DFT results

| Crystal | Space group | Case | measured | Theory | Remark | Result |
|---|---|---|---|---|---|---|
| IrPt2Pd | #123 | lattice parameters set to CoPt2Pd values | - | r²SCAN+rVV10 | - | Fermi-surface average of vF 3.226 10⁵ m/s |
| W2RuNi | #25 | -1% [001] uniaxial strain | - | AM05 | - | Fermi-surface average of vF 3.610 10⁵ m/s; E_strained − E_unstrained 1.648 meV/atom; tension-positive uniaxial stress -3.695 GPa |
| InGaTe2 | P4/mmm | at 6 GPa | - | HSEsol | doubtful | Fermi-surface average of vF 8.400 10⁵ m/s |
| TaPd | #129 | biaxially strained by -3% in the (001) plane | - | HISS | doubtful | Fermi-surface average of vF 6.770 10⁵ m/s |
| BaSrPdSi | #160 | - | - | optB86b-vdW | doubtful | Fermi-surface average of vF 2.732 10⁵ m/s |
| Sc2PtAg | #123 | - | - | SCAN | - | Fermi-surface average of vF 6.309 10⁵ m/s |
| PtNiCu2 | #123 | - | - | DFT (PBEsol) | doubtful | Fermi-surface average of vF 2.394 10⁵ m/s |
| Ti3Au | I4/mmm | on the lattice of Ti3Cu | - | TPSS | doubtful | Fermi-surface average of vF 1.939 10⁵ m/s |
| BaCuAs2 | R-3m | - | - | optB88-vdW | doubtful | Fermi-surface average of vF 4.747 10⁵ m/s |
| ZrGa2Si | P4/mmm | - | - | DFT (PBEsol) | doubtful | Fermi-surface average of vF 5.471 10⁵ m/s |
| rock-salt ZnTe | Fm-3m | - | - | DFT (PBEsol) | doubtful | Fermi-surface average of vF 6.783 10⁵ m/s |
| ZrIr2Li | P4/mmm | - | - | DFT-LDA | doubtful | Fermi-surface average of vF 5.092 10⁵ m/s |
| TiNb2Ga | P4/mmm | - | - | r²SCAN-L | doubtful | Fermi-surface average of vF 2.653 10⁵ m/s |
| TaPd2Zn | #123 | - | - | OFR2 | doubtful | Fermi-surface average of vF 5.612 10⁵ m/s |
| TiRhPtAl | #119 | - | - | r²SCAN-L | - | Fermi-surface average of vF 2.883 10⁵ m/s |
| TaRuNiCu | #47 | lattice parameters set to TaRuPtCu values | - | r²SCAN+rVV10 | doubtful | Fermi-surface average of vF 3.456 10⁵ m/s |
| Ba2IrCu | #160 | biaxially strained by +0.75% in the (0001) plane | - | HSE06 hybrid DFT | doubtful | Fermi-surface average of vF 3.145 10⁵ m/s |
| TiAl3 | #47 | - | - | DFT-LDA | doubtful | Fermi-surface average of vF 3.831 10⁵ m/s |
| hcp Ca | #194 | - | Ca (Fm-3m): shear modulus 8 GPa, Poisson's ratio 0.31 (polycrystal, 295 K), longitudinal speed of sound 4.39 km/s; Ca (α (fcc), Fm-3m): Young's modulus 19.6 GPa | r2SCAN meta-GGA | - | Fermi-surface average of vF 4.111 10⁵ m/s; G_VRH 7.01 GPa; polycrystalline Young's modulus (Hill) 18.57 GPa; energy relative to fcc 2.58 meV/atom; isotropic Poisson ratio (VRH) 0.325; polycrystalline longitudinal sound velocity 4.205 km s⁻¹ |
| Mg2LiNi | #123 | - | - | DFT-LDA | doubtful | Fermi-surface average of vF 5.122 10⁵ m/s |
| Ba2AuCu | P4/mmm | - | - | r2SCAN meta-GGA | doubtful | Fermi-surface average of vF 4.183 10⁵ m/s |
| SnAs | P63/mmc | - | - | r2SCAN meta-GGA | doubtful | Fermi-surface average of vF 10.36 10⁵ m/s |
| Ni2CuGa | #123 | lattice parameters set to Pt2CuGa values | - | AM05 | doubtful | Fermi-surface average of vF 3.222 10⁵ m/s |
| BaSrPt | #107 | - | - | r2SCAN meta-GGA | doubtful | Fermi-surface average of vF 2.996 10⁵ m/s |
| ScZr2Al | #123 | - | - | HSE06 hybrid DFT | doubtful | Fermi-surface average of vF 2.943 10⁵ m/s |
| VNi2Ag | #123 | - | - | r²SCAN+rVV10 | doubtful | Fermi-surface average of vF 3.045 10⁵ m/s |
| LuIn2Al | P4/mmm | - | - | r2SCAN meta-GGA | doubtful | Fermi-surface average of vF 6.960 10⁵ m/s |
| Sr2Cu | #225 | - | - | r2SCAN meta-GGA | - | Fermi-surface average of vF 3.666 10⁵ m/s; free-carrier plasma energy averaged over all directions 3.528 eV; (ρλ)_avg over directions 17.27 10⁻¹⁶ Ω m² |
| TiRuNiAl | #216 | - | - | rMS-RPBEl | - | Fermi-surface average of vF 3.338 10⁵ m/s |
| Ti3In | #221 | - | - | revTPSS | doubtful | Fermi-surface average of vF 2.018 10⁵ m/s |
| Y2NiMg | P4/mmm | on the lattice of Y2NiZn | - | DFT (PBEsol) | doubtful | Fermi-surface average of vF 3.808 10⁵ m/s |
| Ti3Si | #221 | - | - | DFT (PBEsol) | doubtful | Fermi-surface average of vF 2.138 10⁵ m/s |